Computed values

ordered Cd0.5Zn0.5SnO3 (#146) was studied in GGA-PBEsol, where its lattice constant a equals 5.415 Å, its lattice constant c equals 14.42 Å, its density equals 6.956 g/cm³ and its mean distance to the nearest neighbour equals 2.065 Å. Within GGA-PBEsol, Ba3ZrTi2O9 (#35) (7.5 GPa) is found to have a lattice constant a of 5.631 Å, a lattice constant b of 16.90 Å, a lattice constant c of 4.063 Å, a density of 6.382 g/cm³, a mean distance to the nearest neighbour of 2.094 Å and a shortest distance from Ba to its first shell of neighbours of 2.739 Å. Within GGA-PBE, ordered ZnS0.5Te0.5 (#160) is found to have a lattice constant a of 4.111 Å, a lattice constant c of 20.15 Å, a density of 4.905 g/cm³, a mean distance to the nearest neighbour of 2.438 Å, a shortest distance from Zn to its first shell of neighbours of 2.346 Å and a longest distance from Zn to its first shell of neighbours of 2.658 Å. Within GGA-PBEsol, Sc2PbS4 (#62) (under biaxial strain of -1.2% in the (001) plane) is found to have a lattice constant a of 11.44 Å, a lattice constant b of 3.684 Å, a lattice constant c of 13.73 Å, a density of 4.882 g/cm³, a mean distance to the nearest neighbour of 2.606 Å and a shortest distance from S to its first shell of neighbours of 2.528 Å. When Sc2PbS4 (Pnma) is measured, a = 11.659, b = 3.753, c = 13.693 Å (diffraction, on the paper's own axes). When unstrained Sc2PbS4 (orthorhombic) is measured, the density is 4.711 g/cm³ (X-ray density). Within GGA-PBEsol, ScInSe3 (#119) (under biaxial strain of +3% in the (001) plane) is found to have a lattice constant a of 3.986 Å, a lattice constant c of 16.98 Å, a density of 4.883 g/cm³, a mean distance to the nearest neighbour of 2.627 Å, a shortest distance from In to its first shell of neighbours of 2.559 Å and a longest distance from In to its first shell of neighbours of 2.559 Å. Within r²SCAN, ordered InTe0.5S0.5 (#69) (under biaxial strain of -0.8% in the (001) plane) is found to have a lattice constant a of 6.929 Å, a lattice constant b of 11.66 Å, a lattice constant c of 11.84 Å, a density of 5.409 g/cm³, a mean distance to the nearest neighbour of 2.820 Å and a shortest distance from Te to its first shell of neighbours of 2.808 Å. TiVO4 (#8) (under biaxial strain of +1.2% in the (010) plane) was studied in GGA-PBE, where its lattice constant a equals 12.27 Å, its lattice constant b equals 3.716 Å, its lattice constant c equals 6.617 Å, its density equals 3.743 g/cm³, its mean distance to the nearest neighbour equals 1.833 Å and its shortest distance from V to its first shell of neighbours equals 1.712 Å. Within GGA-PBEsol, CdTi4P4S (I4/mmm) (at 4 GPa) is found to have a lattice constant a of 8.468 Å, a lattice constant c of 4.922 Å, a density of 4.327 g/cm³, a mean distance to the nearest neighbour of 2.387 Å, a shortest distance from S to its first shell of neighbours of 2.461 Å and a longest distance from S to its first shell of neighbours of 2.589 Å. Ca2InMnO5 (#46) was studied in PBE+U, where its lattice constant a equals 15.86 Å, its lattice constant b equals 5.618 Å and its lattice constant c equals 5.448 Å. Within PBE+D3(BJ), TiMoS2Se2 (#156) (ε_[1-100] = -1%, uniaxial) is found to have a lattice constant a of 3.263 Å, a lattice constant c of 12.20 Å, a density of 5.363 g/cm³, a mean distance to the nearest neighbour of 2.445 Å, a shortest distance from S to its first shell of neighbours of 2.389 Å and a longest distance from S to its first shell of neighbours of 2.417 Å. Within r²SCAN, NiSe (#131) (ε_[001] = -3%, uniaxial) is found to have a lattice constant a of 3.542 Å, a lattice constant c of 5.887 Å, a density of 6.190 g/cm³, a mean distance to the nearest neighbour of 2.303 Å, a shortest distance from Ni to its first shell of neighbours of 2.303 Å and a longest distance from Ni to its first shell of neighbours of 2.303 Å. In experiments on unstrained NiSe (γ, millerite type, R3m), the density is 7.114 g/cm³ (powder, X-ray). Pb6S5Se (#164) was studied in GGA-PBEsol, where its lattice constant a equals 4.197 Å, its lattice constant c equals 20.56 Å, its density equals 7.848 g/cm³ and its mean distance to the nearest neighbour equals 2.961 Å. Within GGA-PBEsol, In2BAs3 (P3m1) is found to have a lattice constant a of 3.995 Å, a lattice constant c of 10.04 Å, a density of 5.569 g/cm³, a mean distance to the nearest neighbour of 2.356 Å, a shortest distance from In to its first shell of neighbours of 2.552 Å and a longest distance from In to its first shell of neighbours of 2.620 Å. WMo2ReS8 (#25) (ε_[010] = +2.4%, uniaxial) was studied in rev-vdW-DF2, where its lattice constant a equals 3.150 Å, its lattice constant b equals 12.63 Å, its lattice constant c equals 5.486 Å, its density equals 6.229 g/cm³, its mean distance to the nearest neighbour equals 2.404 Å and its shortest distance from W to its first shell of neighbours equals 2.411 Å. Within GGA-PBE, a two-dimensional crystal of GaSbBr6 is found to have a lattice constant a of 6.937 Å, a mean distance to the nearest neighbour of 2.616 Å, a height between the outermost atoms of 3.072 Å, a shortest distance from Br to its first shell of neighbours of 2.584 Å and a longest distance from Br to its first shell of neighbours of 2.841 Å. Within GGA-PBE, PtPdNi2Si4 (#6) (ε_[010] = +1.5%, uniaxial) is found to have a lattice constant a of 5.391 Å, a lattice constant b of 3.514 Å, a lattice constant c of 5.845 Å, a density of 7.966 g/cm³, a mean distance to the nearest neighbour of 2.364 Å and a shortest distance from Pd to its first shell of neighbours of 2.357 Å.